Simulation summary

## rubidium potassium gold arsenide (RbK4AuAs2) [R-3m, no. 166]
MACE-MPA-0+D3(BJ) (machine-learned potential) results
ΔE_f: -0.45 eV/atom

## V-Pd-Cu compound V2PdCu [P4/mmm, no. 123]
r2SCAN+SOC results
average volume per atom: 13.2 Å^3/atom

## Mg-Y-Sc compound Mg3Y2Sc [P4/mmm, no. 123]
r2SCAN results
ρλ along the c-axis: 14.85 10⁻¹⁶ Ω m²

## Mn-Pd-Pt compound Mn4Pd3Pt [P4/mmm, no. 123]
r2SCAN results
remark: not the ground state
magnetic moment: 2.28 μ_B/atom

## Ca1 Co2 N1 Si2 [I4/mmm, no. 139]
LDA results
average volume per atom: 13.1 Å^3/atom

## BaMgBiF [P4/nmm], +2% biaxial strain in the (001) plane, other dimensions held
PET-MAD-S 1.6 (machine-learned potential) results
strain-induced change in total energy: 5.901 meV atom⁻¹
average in-plane stress (tensile positive): 1.682 GPa

## Li2HgGeS2Te2 [Fmm2]
r2SCAN results
remark: doubtful
effective mass of electrons: 0.23 m_0

## Br2 Cl4 Cs2 Ti1 [C2/m, no. 12], lattice fixed to that of Cs2HfCl4Br2
PBEsol results
calculated direct gap E_g,dir: 1.957 eV

## titanium nitride (Ti3N4) [C2/m, no. 12]
PBEsol results
Debye temperature Θ_D from the average sound velocity: 844.1 K

## barium cobalt oxide (Ba2CoO3) [Immm, no. 71]
CHGNet 0.3.0 (machine-learned potential) results
average volume per atom: 18.0 Å^3/atom

## MgYCu2Ga2 [P-3m1]
r2SCAN results
D(E) averaged from about 0.2 eV below to about 0.2 eV above E_F: 0.450 states/eV per atom
free-carrier plasma energy averaged over all directions: 5.649 eV
basal-plane Drude plasma energy ħω_p: 6.102 eV
c-axis unscreened plasma energy: 4.611 eV
product of resistivity and electron mean free path, averaged over directions: 11.11 10⁻¹⁶ Ω m²
in-plane ρ_0 × λ (⊥ c): 9.770 10⁻¹⁶ Ω m²

## laitakarite (Bi4Se3)
r2SCAN+D3(BJ)-ATM results
average volume per atom: 30.8 Å^3/atom
observed: volume 30.08 Å³/atom (diffraction)

## Ag1 Ba1 Ca1 Ir1 N1 [Imma, no. 74], ε_biax = +0.5% in the (001) plane
r2SCAN results
minimum optical phonon frequency ω_min at the Γ point (imaginary modes negative): 16.00 cm⁻¹

## Mg-Sn compound MgSn5 [Cmmm, no. 65]
PET-OMat-S (machine-learned potential) results
average volume per atom: 26.7 Å^3/atom

## titanium tin sulfide (Ti2Sn3S10) [P-3m1, no. 164]
r2SCAN+D3(BJ) results
remark: without LO-TO splitting
highest-frequency Γ mode without LO–TO splitting: 381 cm⁻¹

## Ca1 Mn1 O8 Se2 [C2/m, no. 12], lattice fixed to that of CaMnS2O8
r2SCAN results
minimum optical phonon frequency ω_min at the Γ point (imaginary modes negative): -90.45 cm⁻¹